Calculated properties

crystal; symmetry; case; theory; result; experiment
V2Cr3Si; Cmmm; -; r2SCAN meta-GGA; "maximum magnetic moment on an individual atom 2.10 μ_B; saturation magnetisation μ_0M_s 0.56 T; absolute spin polarisation at the Fermi level 61 %"; -
GaSe; No. 5; -; vdW-DF-cx; crystallographic density Dx 5.04 g/cm^3; GaSe (hexagonal, P63/mmc): density = 5.03 g/cm³
berndtite (SnS₂); No. 164; -; the RPA on parting layers (on PBEsol's orbitals, with r2SCAN+rVV10's spacing and relaxation); ACFDT-RPA exfoliation energy E_exf 15.8 meV/Å^2; -
LaAl₂; No. 65; -; r2SCAN meta-GGA; magnetic moment per atom 0.0 μB/atom; -
SrAlSbO₄; No. 62; -; r2SCAN meta-GGA; cell volume per atom 15 A^3/atom; -
LuSbO4; P2/c; -; r2SCAN meta-GGA; cell volume per atom 12 A^3/atom; -
Zr4C3N; R-3m; -; r2SCAN meta-GGA; "modulus of rigidity 181 GPa; elastic modulus (E) 432 GPa"; -
In₅Ge₃; No. 147; -; r2SCAN meta-GGA; ΔEf 0.0 eV/atom; -
TiRu₂O₆; No. 136; no spin; r2SCAN+U; cell volume per atom 10 A^3/atom; -
β-PdH; -; -; r2SCAN+rVV10; bulk modulus K 196 GPa; bulk modulus = 187 GPa (polycrystal, X-ray diffraction in a diamond anvil cell)
MgZrAs₂Se₆; No. 146; -; r2SCAN+rVV10; cell volume per atom 25 A^3/atom; -
Mn₂Ti₃N₅; No. 123; -; r2SCAN meta-GGA; ΔEf -1.4 eV/atom; -